Simulation summary

* Re2S3Te (P3m1): LDA density of states within about 0.2 eV of the Fermi energy 0.808 states/eV per atom, highest spin magnetic moment among all atomic sites 0.000 μB
* Ni3CuBi2 (P-6m2), on the lattice of Ni3CuIn2: r2SCAN density of states within about 0.2 eV of the Fermi energy 0.518 states/eV per atom
* silver carbide AgC6 (P6/mmm): r2SCAN+rVV10 density of states within about 0.2 eV of the Fermi energy 0.126 states/eV per atom
* Ta2GeC (P-4m2): SCAN density of states within about 0.2 eV of the Fermi energy 0.568 states/eV per atom, ⟨vF⟩ 3.183 10⁵ m/s
* TaWS4 (P-6m2), -1.5% biaxial strain in the (0001) plane: r2SCAN+rVV10 density of states within about 0.2 eV of the Fermi energy 0.367 states/eV per atom
* hafnium vanadium nitride HfV3N4 (Cmmm): vdW-DF-C09 density of states within about 0.2 eV of the Fermi energy 0.673 states/eV per atom, spin polarisation in the vicinity of the Fermi level 26.08 %, highest spin magnetic moment among all atomic sites 0.635 μB
* SrN2 (I4/mmm), on the lattice of CaN2: rev-vdW-DF2 density of states within about 0.2 eV of the Fermi energy 0.430 states/eV per atom, ⟨vF⟩ 6.053 10⁵ m/s
* NbS3SeTa (P3m1), biaxially strained by +1.6% in the (0001) plane, cell otherwise fixed: LDA (VWN) density of states within about 0.2 eV of the Fermi energy 0.864 states/eV per atom
* zirconium molybdenum sulfide ZrMoS4 (P-6m2), uniaxially strained by -1.5% along [11-20]: RPBE (remark: doubtful) density of states within about 0.2 eV of the Fermi energy 0.153 states/eV per atom
* intermetallic WRu (P4/mmm): WC density of states within about 0.2 eV of the Fermi energy 0.972 states/eV per atom, ⟨vF⟩ 6.091 10⁵ m/s
* intermetallic Al2Cu (I4/mmm), at 9 GPa: PBE density of states within about 0.2 eV of the Fermi energy 0.361 states/eV per atom
* copper tin germanide Cu6SnGe (Pmm2): optB88-vdW density of states within about 0.2 eV of the Fermi energy 0.281 states/eV per atom
* CsCl-type FeV: r2SCAN (remark: doubtful) density of states within about 0.2 eV of the Fermi energy 0.892 states/eV per atom, ⟨vF⟩ 3.688 10⁵ m/s, spin polarisation in the vicinity of the Fermi level 18.84 %, Voigt–Reuss–Hill shear modulus 96.91 GPa, polycrystalline Young's modulus (Hill) 226.3 GPa, elastic stiffness c11 238.2 GPa; vs measured: shear modulus = 65.6 GPa (ultrasonic pulse-echo)
* strontium copper nickel arsenide SrCuNiAs2 (I-4m2), +0.75% (110) biaxial strain: PBE density of states within about 0.2 eV of the Fermi energy 0.469 states/eV per atom
* Zr2Si3C3Sn2 (R3m), on the lattice of Pb2Si3C3Sn2: TPSS density of states within about 0.2 eV of the Fermi energy 0.562 states/eV per atom
* intermetallic LiPt2Sn (P63/mmc), +1.5% (0001) biaxial strain: SCAN (remark: doubtful) density of states within about 0.2 eV of the Fermi energy 0.378 states/eV per atom
* hafnium vanadium titanium silicide HfV2TiSi4 (Pmm2), at 10 GPa: PBE density of states within about 0.2 eV of the Fermi energy 0.618 states/eV per atom
* hafnium titanium nitride HfTiN2 (Pmmn), biaxially strained by -3% in the (001) plane, cell otherwise fixed: PBEsol density of states within about 0.2 eV of the Fermi energy 0.340 states/eV per atom
* SbVAs2Cl2 (P-6m2), on the lattice of SbVAs2Br2: PBE density of states within about 0.2 eV of the Fermi energy 0.370 states/eV per atom, spin polarisation in the vicinity of the Fermi level 28.06 %, highest spin magnetic moment among all atomic sites 0.739 μB
* zirconium tin carbide ZrSn3C4 (Pm), at 3 GPa: PBEsol density of states within about 0.2 eV of the Fermi energy 0.298 states/eV per atom
* intermetallic Ti4Co5Ni (P4/mmm): r2SCAN+rVV10 (remark: doubtful) density of states within about 0.2 eV of the Fermi energy 0.751 states/eV per atom, highest spin magnetic moment among all atomic sites 1.395 μB
* CHfN2Ta2 (P3m1): r2SCAN density of states within about 0.2 eV of the Fermi energy 0.361 states/eV per atom
* AsBNb2 (P63/mmc): LDA density of states within about 0.2 eV of the Fermi energy 0.311 states/eV per atom
* AlB2-type NbB2 (P6/mmm), -2.4% biaxial strain in the (0001) plane: vdW-DF-cx density of states within about 0.2 eV of the Fermi energy 0.347 states/eV per atom, ⟨vF⟩ 8.418 10⁵ m/s
* Cd2Se2SnTe (P-3m1): PBE density of states within about 0.2 eV of the Fermi energy 0.123 states/eV per atom
* C4GePb5 (R3m): r2SCAN+SOC density of states within about 0.2 eV of the Fermi energy 0.211 states/eV per atom
* Cu3Au-type PbPt3: PW91 density of states within about 0.2 eV of the Fermi energy 0.285 states/eV per atom, ⟨vF⟩ 2.929 10⁵ m/s
* AsCdPSn (R3m), -2.4% [0001] uniaxial strain, lateral dimensions fixed: PBEsol density of states within about 0.2 eV of the Fermi energy 0.221 states/eV per atom, ⟨vF⟩ 3.727 10⁵ m/s, energy difference ΔE with respect to the unstrained lattice 4.824 meV per atom, uniaxial stress (tension positive) -2.311 GPa
* titanium tantalum niobium carbide TiTaNbC3 (I4mm), +1.6% (001) biaxial strain: RPBE density of states within about 0.2 eV of the Fermi energy 0.347 states/eV per atom, energy difference ΔE with respect to the unstrained lattice 10.66 meV per atom, average in-plane stress (tensile positive) 9.921 GPa
* rock-salt TiN (Fm-3m): LDA density of states within about 0.2 eV of the Fermi energy 0.422 states/eV per atom, ⟨vF⟩ 7.053 10⁵ m/s
* SSeSn2 (P3m1): LDA density of states within about 0.2 eV of the Fermi energy 0.121 states/eV per atom
* costibite cobalt antimony sulfide, biaxially strained by -3% in the (100) plane, cell otherwise fixed: optB88-vdW (remark: doubtful) density of states within about 0.2 eV of the Fermi energy 0.118 states/eV per atom